## UAuSb2 (uranium gold antimonide) (space group P4/nmm, No. 129)
PET-OMat-S (machine-learned potential) results
remark: not the ground state
formation energy per atom: -0.28 eV atom⁻¹

## SnCd3STe3 (space group P3m1, No. 156)
DFT (PBEsol) results
cell volume per atom: 32.6 Å³ per atom

## intermetallic Ta4W2Mo3 (space group P-3m1, No. 164)
DFT (PBEsol) results
formation energy per atom: -0.15 eV atom⁻¹

## C6H7N3O3 (space group P21/c), +0.8% biaxial strain in the (001) plane
RS-DDH results
calculated minimum direct band gap: 5.832 eV

## cesium auride (space group Pm-3m, No. 221), at 2 GPa
DFT (PBEsol) results
remark: doubtful
ε(0): 9.5

## Li2ZnGeS4 (space group Aem2, No. 39)
TPSSh results
remark: doubtful: it includes the strain energy of another functional's geometry
relative energy E_rel (reference: I-4 ordering): 8.629 meV/atom

## VFeCoAg (space group Pmmm)
r2SCAN meta-GGA results
remark: doubtful: it relaxed to a cell whose proportions differ from the given one's by over 8%
Poisson's ratio (Voigt–Reuss–Hill average): 0.278
polycrystalline longitudinal sound velocity: 4.792 km s⁻¹
S-wave velocity of the polycrystalline material: 2.659 km s⁻¹
ΘD (elastic): 369.3 K

## Mn4Co2PbSi (manganese cobalt lead silicide) (space group P-4m2, No. 115)
DFT-LDA results
remark: doubtful
calculated bandgap: 0.00 eV

## SrNiSeO6 (space group P312, No. 149)
PBEsol+DMFT results
largest long-lived d-shell local moment in the paramagnetic state: 0.000 μ_B
max. instantaneous d moment: 1.178 μ_B

## NbRu2Zn (space group Fm-3m)
r2SCAN meta-GGA results
K0: 236 GPa

## CO2 (space group Cmce), at 0.5 GPa
rVV10 results
remark: without LO-TO splitting
maximum zone-center phonon frequency (no LO-TO splitting): 2297 cm-1
measured: CO2 (alpha-CO2 (cubic), Pa-3): highest zone-centre phonon = 2344 cm⁻¹ (film, 65 K, infrared transmission spectroscopy)

## Al7P6Sb (space group Cm, No. 8)
MS2 results
direction-averaged hole mass mh (harmonic mean): 0.374 m_0